Gd3CuO6 (space group P-1) by r²SCAN+U (remark: without LO-TO splitting) -> highest phonon wavenumber at q = 0 (without LO–TO splitting) 639 cm^-1
O24Sc7V9 (space group P1) by r²SCAN+U (remark: without LO-TO splitting) -> highest phonon wavenumber at q = 0 (without LO–TO splitting) 675 cm^-1
GdNaO6Ti2 (space group Pmc21) by r²SCAN+U (remark: without LO-TO splitting) -> highest phonon wavenumber at q = 0 (without LO–TO splitting) 819 cm^-1
palmierite-type Ba3O8V2 by r²SCANh (remark: without LO-TO splitting) -> highest phonon wavenumber at q = 0 (without LO–TO splitting) 890 cm^-1
BaCu2S4Sn (space group P3121) by r²SCAN+rVV10 (remark: without LO-TO splitting) -> highest phonon wavenumber at q = 0 (without LO–TO splitting) 365 cm^-1
pyrochlore O7Sm2Zr2 by r²SCANh (remark: without LO-TO splitting) -> highest phonon wavenumber at q = 0 (without LO–TO splitting) 774 cm^-1
AgLa3O6 (space group P2/m) by r²SCANh (remark: without LO-TO splitting) -> highest phonon wavenumber at q = 0 (without LO–TO splitting) 614 cm^-1
Zn2TaN3 (space group Cmc21) by HSE (remark: without LO-TO splitting) -> highest phonon wavenumber at q = 0 (without LO–TO splitting) 866 cm^-1
Ba3O7Sr4 (space group R-3m) by HSE (remark: without LO-TO splitting) -> highest phonon wavenumber at q = 0 (without LO–TO splitting) 444 cm^-1
GaKTe2 (space group I-42d) by r²SCANh (remark: without LO-TO splitting) -> highest phonon wavenumber at q = 0 (without LO–TO splitting) 216 cm^-1
AlCuSTe (space group Cc) by r²SCANh (remark: without LO-TO splitting) -> highest phonon wavenumber at q = 0 (without LO–TO splitting) 420 cm^-1
MgO5Zn4 (space group Cmc21) by r²SCANh (remark: without LO-TO splitting) -> highest phonon wavenumber at q = 0 (without LO–TO splitting) 602 cm^-1
AgReO4 (space group I41/a) by r²SCAN (remark: without LO-TO splitting) -> highest phonon wavenumber at q = 0 (without LO–TO splitting) 958 cm^-1 [experiment: highest zone-centre phonon 943 cm⁻¹ (powder, Raman)]
CsNaO2 (space group P63/mmc) by r²SCANh (remark: without LO-TO splitting) -> highest phonon wavenumber at q = 0 (without LO–TO splitting) 848 cm^-1
InS3Si (space group P-31m) by HSE (remark: without LO-TO splitting) -> highest phonon wavenumber at q = 0 (without LO–TO splitting) 603 cm^-1
rhombohedral Al4C3 by HSE (remark: without LO-TO splitting) -> highest phonon wavenumber at q = 0 (without LO–TO splitting) 890 cm^-1 [experiment: highest zone-centre phonon 864 cm⁻¹ (the highest of six Raman-active modes, at room temperature, by Raman spectroscopy, on a powder)]
weberite-type La3TaO7 (space group Cmcm) by HSE (remark: without LO-TO splitting) -> highest phonon wavenumber at q = 0 (without LO–TO splitting) 861 cm^-1
cubic SZn by HSEsol (remark: without LO-TO splitting) -> highest phonon wavenumber at q = 0 (without LO–TO splitting) 284 cm^-1 [experiment: highest zone-centre phonon 277.5 cm⁻¹ (16 K, Raman scattering)]
O8V2Zn3 (space group Cmce) by r²SCANh (remark: without LO-TO splitting) -> highest phonon wavenumber at q = 0 (without LO–TO splitting) 922 cm^-1
AgAlCdTe3 (space group Cm) by r²SCAN (remark: without LO-TO splitting) -> highest phonon wavenumber at q = 0 (without LO–TO splitting) 327 cm^-1
CdZnTe2 (space group I-42d) by HSEsol (remark: without LO-TO splitting) -> highest phonon wavenumber at q = 0 (without LO–TO splitting) 183 cm^-1
O4SbSm (space group P21/c) by r²SCANh (remark: without LO-TO splitting) -> highest phonon wavenumber at q = 0 (without LO–TO splitting) 788 cm^-1
FeO5SbSr (space group C2/c) by r²SCAN (remark: without LO-TO splitting) -> highest phonon wavenumber at q = 0 (without LO–TO splitting) 807 cm^-1
rocksalt BaO (space group Fm-3m) by PBE0 (remark: without LO-TO splitting) -> highest phonon wavenumber at q = 0 (without LO–TO splitting) 100 cm^-1 [experiment: highest zone-centre phonon 146 cm⁻¹ (infrared TO mode)]
alumotantite (AlO4Ta) by HSE (remark: without LO-TO splitting) -> highest phonon wavenumber at q = 0 (without LO–TO splitting) 879 cm^-1
chalcopyrite GaLiTe2 by HSE06+D3 (remark: without LO-TO splitting) -> highest phonon wavenumber at q = 0 (without LO–TO splitting) 364 cm^-1 [experiment: highest zone-centre phonon 340 cm⁻¹ (Raman and infrared spectra)]
CaO6Sr2W (space group Pmmn) by r²SCANh (remark: without LO-TO splitting) -> highest phonon wavenumber at q = 0 (without LO–TO splitting) 890 cm^-1 [experiment: CaO6Sr2W (P21/c): highest zone-centre phonon 818 cm⁻¹ (powder, Raman)]
hatchite (AgAs2PbS5Tl) by r²SCANh (remark: without LO-TO splitting) -> highest phonon wavenumber at q = 0 (without LO–TO splitting) 386 cm^-1
c-In2O3 by r²SCAN (remark: without LO-TO splitting) -> highest phonon wavenumber at q = 0 (without LO–TO splitting) 620 cm^-1 [experiment: highest zone-centre phonon 636 cm⁻¹ (at 10 K, by Raman spectroscopy, on a single crystal)]
β-MgMoO4 by HSE (remark: without LO-TO splitting) -> highest phonon wavenumber at q = 0 (without LO–TO splitting) 1018 cm^-1
S3Se3Zr2 (space group Pm) by r²SCAN+rVV10 (remark: without LO-TO splitting) -> highest phonon wavenumber at q = 0 (without LO–TO splitting) 528 cm^-1
NaO3 (space group Imm2) by r²SCAN+U (remark: without LO-TO splitting) -> highest phonon wavenumber at q = 0 (without LO–TO splitting) 1101 cm^-1